Simulation summary

At the r2SCAN meta-GGA level, monoclinic Br2 H8 N4 Zn1 (C2/m) shows an E_form of -0.42 eV atom⁻¹.
According to r2SCAN meta-GGA, rhombohedral Hf1 O3 Zn1 (R3c) has an E_form of -2.96 eV atom⁻¹.
At the DFT-LDA level, trigonal Ge1 Mg1 N2 (P3m1) shows an E_form of -0.66 eV atom⁻¹.
At the vdW-DF-cx level, orthorhombic Sb4 Ta3 Zr3 (Amm2) (remark: doubtful: it includes the strain energy of another functional's geometry) shows an E_form of -0.14 eV atom⁻¹.
According to SevenNet-0 (machine-learned potential), monoclinic Ga2 Ge1 O7 Si1 (Cm) has an E_form of -2.04 eV atom⁻¹.
According to optB88-vdW, hexagonal C6 Cr3 Nb2 Ta1 (P-6) (remark: doubtful: it includes the strain energy of another functional's geometry) has an E_form of 0.05 eV atom⁻¹.
According to PBE+U, monoclinic Fe2 O5 Rb6 (Cm) has an E_form of -1.44 eV atom⁻¹.
According to DFT-LDA, rhombohedral C1 Hf1 Si1 Ti1 (R3m) (remark: doubtful: it includes the strain energy of another functional's geometry) has an E_form of -0.77 eV atom⁻¹.
At the rSCAN level, CuCd4As3 (P-6m2) (remark: doubtful: it includes the strain energy of another functional's geometry) shows an E_form of 0.10 eV atom⁻¹.
According to DFT (PBEsol), cubic Mo1 Ni1 Si1 (F-43m) has an E_form of -0.01 eV atom⁻¹.
According to DFT (PBEsol), trigonal Ga1 In1 Lu2 O6 (P-3m1) has an E_form of -2.43 eV atom⁻¹.
Experiment gives GaAs (F-43m) a formation enthalpy of -87.7 kJ/mol (298 K, tin solution calorimetry). At the PET-OMAD-S (machine-learned potential) level, SC16 GaAs (Pa-3) shows an E_form of -0.19 eV atom⁻¹.
According to vdW-DF-cx, tetragonal Ga1 In5 P6 (P-4m2) has an E_form of -0.20 eV atom⁻¹.
At the MACE-MPA-0 (machine-learned potential) level, orthorhombic Co2 Ge6 Mn3 Ni1 (Cmmm) shows an E_form of -0.19 eV atom⁻¹.
At the r2SCAN meta-GGA level, orthorhombic Al1 As4 In3 (Pmm2) (remark: doubtful: it includes the strain energy of another functional's geometry) shows an E_form of -0.44 eV atom⁻¹.
According to DFT (PBE), tetragonal O6 Pb2 Ti1 Zr1 (P4mm) has an E_form of -2.42 eV atom⁻¹.
According to DFT (PBEsol), trigonal F6 K5 Li1 (P-3m1) (remark: doubtful: it includes the strain energy of another functional's geometry) has an E_form of -2.67 eV atom⁻¹.
At the PBE+D3 level, BiSbSe3 (Cm) shows an E_form of -0.27 eV atom⁻¹.
According to MACE-MPA-0 (machine-learned potential), NbSeTe (P63mc) (remark: doubtful: it includes the strain energy of another functional's geometry) has an E_form of -0.66 eV atom⁻¹.
According to PET-OMat-S (machine-learned potential), AgVTe2 (R-3m) (remark: not the ground state) has an E_form of -0.11 eV atom⁻¹.
According to SevenNet-0 (machine-learned potential), monoclinic Mg1 O4 Zn3 (Cc) has an E_form of -1.77 eV atom⁻¹.
According to DFT-LDA, rhombohedral Ba2 C1 (R-3m) has an E_form of 0.47 eV atom⁻¹.
According to DFT (PBE), tetragonal K1 O6 Sc1 Sn2 (P4/mmm) has an E_form of -1.81 eV atom⁻¹.
According to r2SCAN meta-GGA, NiPt2 (Fm-3m) has an E_form of 0.13 eV atom⁻¹.